Na3O4Sb (No. 218) was studied in MACE-MPA-0 (machine-learned potential) (remark: without LO-TO splitting), where its highest optical phonon frequency at Γ equals 716 cm-1. MgCdS2 (P3m1) (on the lattice of MgZnS2) was studied in LDA, where its calculated band gap equals 2.34 eV. Within r2SCAN+D3(BJ), C16H4Cl4N4 (No. 2) (-0.5% (010) biaxial strain) is found to have a volume of 12.5 Å³ per atom. When unstrained C16H4Cl4N4 (P-1) is measured, the volume is 12.89 Å³/atom (296 K, diffraction). Within HSE06, double perovskite Ba2O6SbY (+4.5% shear, axes [110] and [001]) is found to have a calculated band gap of 5.71 eV. Within HSE06, Al5CoRh4 (No. 123) is found to have a density of states within about 0.2 eV of the Fermi energy of 0.150 states/eV per atom, a spin polarisation near the Fermi level of 34.27 %, an isotropic shear modulus μ (Hill approximation) of 119.5 GPa, a Young's modulus (Voigt–Reuss–Hill average) of 298.6 GPa, an elastic constant C11 of 362.9 GPa and an elastic constant C12 of 114.1 GPa. Within HSE06, O8PbSc4Sr (No. 162) (in the unit cell of BaSrSc4O8) is found to have a calculated band gap of 4.38 eV. Within r2SCAN, La2CoIr3B4C2 (C222) is found to have a unit-cell parameter a of 5.417 Å, a cell parameter along the b axis of 10.44 Å, a lattice constant c of 5.420 Å, a ρ_calc of 10.62 g/cm3 and a mean nearest-neighbor separation of 1.942 Å. HfLaNO2 (No. 51) was studied in PBEsol, where its volume equals 13.8 Å³ per atom. HgS4Zn3 (No. 38) (Ima2 configuration) was studied in Stillinger-Weber (force field), where its total energy with respect to the P-43m-ordered phase equals 5.031 meV per atom. Within PBEsol, RbMg4As3 (P4/mmm) is found to have a lowest zone-center optical phonon frequency (negative if imaginary) of 39.28 cm-1. Ca2Au5Al2 (P4/mmm) (-0.5% biaxial strain in the (100) plane) was studied in r2SCAN (remark: doubtful), where its density of states within about 0.2 eV of the Fermi energy equals 0.419 states/eV per atom. AgSe2Y (No. 12) (-3% (100) biaxial strain) was studied in r2SCAN, where its maximum first-shell Ag–neighbour separation r_max equals 2.962 Å and its lattice strain Δd/d0 of the (100) planes equals 2.346 %.